DFT results

Pd5Ge2Si3 in C2/m (at 6 GPa) was studied in GGA-PBEsol, where its lattice constant a equals 12.76 angstrom, its unit cell dimension b equals 3.836 angstrom, its c equals 6.638 angstrom, its mass per unit volume equals 8.530 g/cm³, its mean NN distance equals 2.410 angstrom and its minimum distance from Pd to its nearest neighbors equals 2.342 angstrom.
Bi3SbSe3Te3 in Cm was studied in r²SCAN, where its lattice constant a equals 21.08 angstrom, its unit cell dimension b equals 4.257 angstrom, its c equals 7.368 angstrom, its mass per unit volume equals 6.937 g/cm³, its mean NN distance equals 2.940 angstrom and its conventional-cell β equals 97.76 °.
Within GGA-PBE, Cd2SeTe in R3m (-2% biaxial strain in the (0001) plane) is found to have a lattice constant a of 4.442 angstrom, a c of 22.56 angstrom, a mass per unit volume of 5.575 g/cm³, a mean NN distance of 2.713 angstrom, a minimum distance from Cd to its nearest neighbors of 2.671 angstrom and a first-shell Cd bond distance (max.) of 2.855 angstrom.
MnPS₃ in C2/m was studied in rev-vdW-DF2, where its lattice constant a equals 5.994 angstrom, its unit cell dimension b equals 10.39 angstrom, its c equals 6.696 angstrom, its mass per unit volume equals 3.034 g/cm³, its mean NN distance equals 2.149 angstrom and its conventional-cell β equals 107.2 °. In experiments on it, a = 6.077, b = 10.55, c = 6.805 Å (monoclinic layered, powder XRD, on the paper's own axes).
Within r²SCAN, PbZnSSe in Pmm2 is found to have a lattice constant a of 4.065 angstrom, a unit cell dimension b of 4.261 angstrom, a c of 6.523 angstrom, a mass per unit volume of 5.638 g/cm³ and a mean NN distance of 2.522 angstrom.
HfSTe in P3m1 (under uniaxial strain of -2% in the [112̄0] direction) was studied in PBE+D3(BJ), where its lattice constant a equals 3.725 angstrom, its c equals 6.268 angstrom, its mass per unit volume equals 7.544 g/cm³, its mean NN distance equals 2.638 angstrom, its minimum distance from S to its nearest neighbors equals 2.520 angstrom and its first-shell S bond distance (max.) equals 2.531 angstrom.
Within GGA-PBE, AgSbTi₂O₆ in R3 (-1.5% equibiaxial strain in (0001)) is found to have a lattice constant a of 5.131 angstrom, a c of 17.72 angstrom, a mass per unit volume of 5.194 g/cm³, a mean NN distance of 1.978 angstrom, a minimum distance from O to its nearest neighbors of 1.860 angstrom and a first-shell O bond distance (max.) of 2.111 angstrom.
HfVO₄ in P4/mmm (under 9 GPa pressure) was studied in GGA-PBEsol, where its lattice constant a equals 3.417 angstrom, its c equals 4.805 angstrom, its mass per unit volume equals 8.686 g/cm³, its mean NN distance equals 2.067 angstrom, its minimum distance from O to its nearest neighbors equals 2.056 angstrom and its first-shell O bond distance (max.) equals 2.516 angstrom.
tetragonal LiInO₂ (+2.4% equibiaxial strain in (001)) was studied in GGA-PBEsol, where its lattice constant a equals 4.443 angstrom, its c equals 8.967 angstrom, its mass per unit volume equals 5.769 g/cm³, its mean NN distance equals 2.166 angstrom, its minimum distance from Li to its nearest neighbors equals 2.224 angstrom and its first-shell Li bond distance (max.) equals 2.337 angstrom. When unstrained LiInO2 (tetragonal, α-LiFeO2 type, I41/amd) is measured, a = 4.316, c = 9.347 Å (X-ray diffraction).
ordered Cd₀.₅Zn₀.₅O in P4/mmm was studied in GGA-PBE, where its lattice constant a equals 3.255 angstrom, its c equals 4.586 angstrom, its mass per unit volume equals 7.168 g/cm³ and its mean NN distance equals 2.293 angstrom.
TiVNi2Al in P42/mnm was studied in GGA-PBE, where its lattice constant a equals 6.566 angstrom and its c equals 6.202 angstrom.
RbCu2FeO3 in Pnma was studied in PBE+U, where its lattice constant a equals 9.567 angstrom, its unit cell dimension b equals 8.138 angstrom and its c equals 6.229 angstrom.